Li2B4O7 (I41cd): calculated and measured properties

Highest zone-center phonon (calculated without LO-TO splitting): experiment: 1428 cm⁻¹ (Raman scattering) | calculated: r2SCAN+rVV10 1512 cm⁻¹; DFT-PBEsol 1480 cm⁻¹; DFT-r2SCAN 1506 cm⁻¹
C44: experiment: 57.3 GPa (tetragonal) | calculated: r2SCAN+rVV10 58.3 GPa; DFT-PBEsol 52.2 GPa; DFT (LDA) 54.3 GPa; revPBE 53.1 GPa; vdW-DF2 54.4 GPa; HSE06+D3 58.8 GPa; PBE+D3 53.8 GPa; vdW-DF-cx 53 GPa; DFT-HSE06 58 GPa; r2SCAN+D3 58.3 GPa; AM05 52.8 GPa; optB88-vdW 54.7 GPa; PBE0 57.9 GPa; DFT-PBE 53.5 GPa
C33: experiment: 54.7 GPa (single crystal, 298 K, plate resonance); 56.8 GPa (tetragonal (4mm), single crystal) | calculated: optB86b-vdW 46.4 GPa; MS2 43.6 GPa; HSEsol 40.5 GPa; r2SCAN+D3 49.3 GPa; DFT-PBE 39.7 GPa; DFT-r2SCAN 44.3 GPa; DFT (LDA) 46.1 GPa; B3LYP 44.2 GPa; DFT-PBEsol 37.9 GPa; revPBE+D3 46.5 GPa; vdW-DF2 43.8 GPa; vdW-DF3-opt2 45.1 GPa; r2SCANh 44.3 GPa; DFT-HSE06 42.2 GPa
C12: experiment: 8.9 GPa (single crystal, 298 K, plate resonance); 1.1 GPa; 4.6 GPa (single crystal, 298 K); 1.5 GPa (tetragonal) | calculated: PBE0 6.8 GPa; DFT-PBEsol -0.6 GPa; DFT-r2SCAN -2 GPa; DFT-PBE 9 GPa; DFT-HSE06 7.5 GPa; r2SCAN+D3 -5.8 GPa; AM05 5.8 GPa; B3LYP 13.5 GPa; PBE+D3 -4.3 GPa; HSEsol 0 GPa; DFT (LDA) -6.4 GPa; HSE06+D3 -4.6 GPa; r2SCAN+rVV10 -5.3 GPa; r2SCAN0 -1.2 GPa
Lattice constant a: experiment: 9.475 Å (single crystal) | calculated: PBE+D3 9.467 Å; vdW-DF2 9.59 Å; DFT-PBE 9.56 Å; DFT-HSE06 9.467 Å; revPBE 9.649 Å; PBE0 9.467 Å; DFT-r2SCAN 9.443 Å; DFT-PBEsol 9.468 Å; DFT (LDA) 9.319 Å; rev-vdW-DF2 9.476 Å; AM05 9.521 Å; BEEF-vdW 9.572 Å; r2SCAN+D4 9.408 Å; revPBE+D3 9.461 Å
C13: experiment: 29.7 GPa (single crystal, 298 K); 30 GPa (single crystal) | calculated: rev-vdW-DF2 23.3 GPa; PBE0 25.5 GPa; r2SCAN+D3 26.8 GPa; revPBE 26.3 GPa; DFT-PBEsol 21.2 GPa; r2SCAN0 25.8 GPa; DFT (LDA) 24.2 GPa; DFT-PBE 24.7 GPa; MS2 24.8 GPa; vdW-DF-cx 23.1 GPa; vdW-DF3-opt2 23.9 GPa; DFT-HSE06 26.1 GPa; r2SCANh 25 GPa; DFT-r2SCAN 24.8 GPa